First-principles data

Compound & Space group & Case & Method & Remark & Mean atomic volume [A^3/atom] & experiment \\
\hline
MgTl2SiTe4 & I-42m & uniaxial strain ∥ [100]: -1.5% & DFT-r2SCAN & - & 32 & - \\
Pd & - & uniaxial strain ∥ [110]: +1.2% & AM05 & - & 15 & unstrained Pd (Fm-3m): volume = 14.75 Å³/atom (diffraction) \\
Sc3FeRh2 & P4/mmm & - & TM & - & 16 & - \\
LiFeCl4 & Cmmm & - & PBE0 & - & 23 & - \\
Pd3Se2 & R32 & pressure: 10 GPa & DFT-HSE06 & - & 17 & - \\
Y4Ga2O & I4/mmm & - & DFT-r2SCAN & - & 23 & - \\
Hf4VRu & P4/mmm & - & DFT-PBEsol & not the ground state & 18 & - \\
La2Mn2O3Te2 & I4/mmm & (100)-plane biaxial strain: -2.4% & DFT-HSE06 & - & 20 & - \\
TaMo2Pt & Ama2 & - & DFT-PBEsol & - & 16 & - \\
MoCo2B2 & I4/mmm & - & WC & - & 9 & - \\
SrCa2LaNi & P4/mmm & -2.25% biaxial strain in the (100) plane & MS1 & - & 36 & - \\
Ti2NbSi2 & P4/mbm & uniaxial strain ∥ [110]: +1.5% & DFT-r2SCAN & - & 15 & - \\